Computed values

The neutral H interstitial in alpha-Mg (36-atom simulation cell) was studied in DFT-PBEsol, where its mean density of states in a window of roughly ±0.4 eV centred on E$_{F}$ equals 0.385 states/eV per atom.

Within DFT (LDA), NiS6F2 (space group P-1) is found to have a cell volume per atom of 16.3 Å³/atom.

Within PET-OMat-S (machine-learned potential), a substitutional Gd impurity at the Y site (14-fold site) in trigonal Y$_{6}$RuIn$_{2}$ (space group P31m) (1/18 substitution) is found to have a substitution energy E$_{sub}$ of -0.03 eV.

The (11-20) surface of FeIr2Pd (space group R3m) (6.7 Å film) was studied in DFT-HSE06, where its theoretical VBM–CBM gap equals 0.00 eV.

trigonal BaCaIrZn$_{6}$ (space group P3m1) was studied in DFT-HSE06, where its theoretical VBM–CBM gap equals 0.00 eV.

A substitutional Ti impurity at the Sc site in rhombohedral SrMgSc$_{2}$Au$_{4}$ (space group R$\bar{3}$m) (1/8 substitution) was studied in DFT-HSE06, where its substitution energy E$_{sub}$ equals 1.16 eV.

Within DFT-r2SCAN, hexagonal Ti$_{4}$C$_{2}$SbP (11$\bar{2}$0) (space group P$\bar{6}$m2) (6.3 Å thin film) is found to have a work function φ of 4.06 eV.

monoclinic Ti$_{2}$Mo$_{4}$Si$_{5}$ (space group C2/c) was studied in DFT (LDA), where its mean density of states in a window of roughly ±0.4 eV centred on E$_{F}$ equals 0.642 states/eV per atom.

alpha-Cu3V2O8 (space group P-1) was studied in r2SCAN+D3(BJ)-ATM, where its theoretical max. energy gap near E$_{F}$ equals 0.740 eV and its theoretical occupied-unoccupied gap equals 0.740 eV. Measurements on it find a band gap of 2.18 eV (powder, diffuse reflectance).

Within DFT (LDA), a neutral vacancy on the Rb sublattice (6-fold site) in triclinic Rb$_{3}$RhF$_{6}$ (space group P$\bar{1}$) (30-atom supercell, referenced to the pure elements) (remark: doubtful: it includes the strain energy of another functional's geometry) is found to have a defect formation enthalpy ΔH$_{f}$ of 4.04 eV.

rhombohedral VInGa$_{3}$ (space group R$\bar{3}$m) was studied in DFT-PBEsol, where its mean density of states in a window of roughly ±0.4 eV centred on E$_{F}$ equals 0.797 states/eV per atom, its spin polarisation near the Fermi level equals -15.77 %, its largest local spin magnetic moment μ$_{spin}$ equals 0.475 Bohr magnetons and its ΔH$_{mix}$ relative to VGa$_{4}$ (Im$\bar{3}$m) and VIn$_{4}$ (Im$\bar{3}$m) equals 9.349 meV per atom.

ε-In$_{2}$S$_{3}$ (10$\bar{1}$0) (7.6 Å thin film) was studied in DFT-r2SCAN, where its electron affinity χ equals 4.71 eV.

Within OFR2, a neutral vacancy on the Ir sublattice (next to 10 Ir and 2 V) in cubic VIr$_{7}$ (space group Fm$\bar{3}$m) (32-atom simulation cell) is found to have a mean density of states in a window of roughly ±0.4 eV centred on E$_{F}$ of 0.874 states/eV per atom.

cubic La$_{2}$NiGa$_{6}$ (111) (space group Fm$\bar{3}$m) (15.3 Å thin film) was studied in r2SCAN+rVV10, where its work function φ equals 4.00 eV.

A substitutional I impurity at the Te site (site 1 of 2) in tetragonal In$_{4}$BiTe$_{3}$ (space group I4/mmm) (1/12 substitution) was studied in r2SCAN+SOC (remark: doubtful: it includes the strain energy of another functional's geometry), where its substitution energy E$_{sub}$ equals -0.01 eV.

monoclinic ZrTa$_{5}$Mo$_{6}$ (space group C2/m) was studied in DFT-HSE06, where its mean density of states in a window of roughly ±0.4 eV centred on E$_{F}$ equals 0.802 states/eV per atom.